Computed values

Calculations on Sc3Ni2Cd intermetallic (#123) with DFT-HSE06 yield a bulk modulus of 89 GPa. Calculations on Be3ZnS3Se (R3m) with BEEF-vdW (remark: without LO-TO splitting) yield a highest zone-center phonon of 605 cm-1. With PBEsol+SOC, we obtain for Heusler SnCo2Mn (+3% (001) biaxial strain) a magnetic moment of 1.26 μB/atom. As measured, unstrained SnCo2Mn (Fm-3m) has a saturation moment per atom of 1.27 μB. With DFT (LDA), we obtain for HfPd6Zn intermetallic (#123) (+1.5% (001) biaxial strain) a volume of 14.6 Å³/atom. With DFT-PBEsol, we obtain for YHfP2 (yttrium hafnium phosphide) (#166) an elastic constant C13 of 86.29 GPa, an elastic constant C33 of 191.6 GPa, an elastic constant C44 of 105.6 GPa, a Drude plasma energy (mean over directions) of 5.247 eV, a Drude plasma energy (in the basal plane) of 5.292 eV and a Drude plasma energy (along c) of 5.156 eV. Calculations on tantalum diarsenide (TaAs2) (#12) with PET-OMAD-S (machine-learned potential) (remark: without LO-TO splitting) yield a highest zone-center phonon of 265 cm-1. In experiments on it, the highest zone-centre phonon is 286.3 cm⁻¹ (monoclinic, single crystal, 10 K, polarized Raman scattering). With HSEsol, we obtain for VCo (Pm-3m) a density of states within about 0.2 eV of the Fermi level of 0.247 states/eV per atom, a spin polarisation near the Fermi level of 58.19 % and a largest spin moment on one atom of 1.809 μB. Calculations on Zr2HfNbSe8 (C2/m) with DFT-HSE06 yield a density of states within about 0.4 eV of the Fermi level of 0.296 states/eV per atom. With WC, we obtain for antiperovskite lithium oxide bromide a calculated smallest direct gap of 4.284 eV. Calculations on ScAs3Se4Te2 (#8) (cell parameters taken from ScSb3Se4Te2) with HSE06+D3(BJ) yield a calculated smallest direct gap of 0.970 eV. Calculations on MnGa4 (Im-3m) with DFT-HSE06 yield a calculated band gap of 0.00 eV. Experiment gives it a band gap of 0 eV (a metal, no gap). With DFT (LDA), we obtain for Ti2SnCGe2 (#119) a formation energy of 0.11 eV/atom. With PET-MAD-S 1.6 (machine-learned potential), we obtain for MoRu5Si4 (molybdenum ruthenium silicide) (#123) a lowest optical phonon at the zone centre (negative if imaginary) of 65.33 cm⁻¹. Calculations on IrPt3 intermetallic (#139) with DFT-r2SCAN yield a resistivity at 300 K of 14.6 μΩ cm. With DFT-r2SCAN, we obtain for BaSrPt2O6 (Amm2) a hole mass (harmonic mean over directions) of 1.868 m_e. Calculations on Nb2NiSi2 (niobium nickel silicide) (#71) with SevenNet-0 (machine-learned potential) yield a volume of 14.5 Å³/atom. Calculations on SbInTe2 (#166) with PET-OMAD-S (machine-learned potential) yield a bulk modulus of 34 GPa. With GFN1-xTB (tight binding), we obtain for B2NP (#156) ((10-10) in-plane biaxial strain of +3%, no out-of-plane cell relaxation) a lowest optical phonon at the zone centre (negative if imaginary) of 273.6 cm⁻¹. Calculations on RbK2InCl4 (P2/m) (-0.75% biaxial strain in the (001) plane) with HISS yield a calculated band gap of 4.59 eV. Calculations on NiCoSi2 (P21) (on the lattice of IrCoSi2) with DFT-PBEsol yield a density of states within about 0.2 eV of the Fermi level of 0.468 states/eV per atom. Calculations on Y3AsBi2 (#164) with DFT (LDA) yield a volume of 27.0 Å³/atom. Calculations on Ba2STe (#160) with PBEsol0 yield a calculated smallest direct gap of 3.352 eV. With DFT-PBEsol, we obtain for CsRb3Au2Bi2 intermetallic (#6) (remark: doubtful) a hole mass (harmonic mean over directions) of 1.292 m_e. Calculations on Ta2AuMg intermetallic (#123) with OFR2 yield a formation energy of 0.17 eV/atom. With BEEF-vdW, we obtain for Lu4SnC2Bi (#187) (cell parameters taken from Lu4SnC2Sb) a density of states within about 0.2 eV of the Fermi level of 0.345 states/eV per atom. Calculations on Ta4CoGe (tantalum cobalt germanide) (#97) with DFT (LDA) yield a density of states within about 0.4 eV of the Fermi level of 0.826 states/eV per atom. With DFT-r2SCAN, we obtain for HfTaNbC3 (hafnium tantalum niobium carbide) (#44) a calculated band gap of 0.00 eV. Calculations on RbHgScF6 (rubidium mercury scandium fluoride) (#149) (uniaxial [11-20] strain of +2.4%) with DFT (LDA) yield a calculated smallest direct gap of 3.339 eV. Calculations on CaY3Au4Li4 intermetallic (#8) with PET-MAD-S 1.6 (machine-learned potential) yield a volume of 20.8 Å³/atom. Calculations on GaIn3PAs3 (#38) with DFT-HSE06 yield a volume of 26.4 Å³/atom. Calculations on Sc4PdAg3 (P4/mmm) with DFT-HSE06 yield a density of states within about 0.2 eV of the Fermi level of 0.632 states/eV per atom. Calculations on tellurium disulfide (TeS2) (#164) ((0001) in-plane biaxial strain of +3%, no out-of-plane cell relaxation) with r²SCAN+D3(BJ) yield an energy relative to the unstrained cell of 16.50 meV/atom and a mean in-plane stress, positive in tension of 3.474 GPa.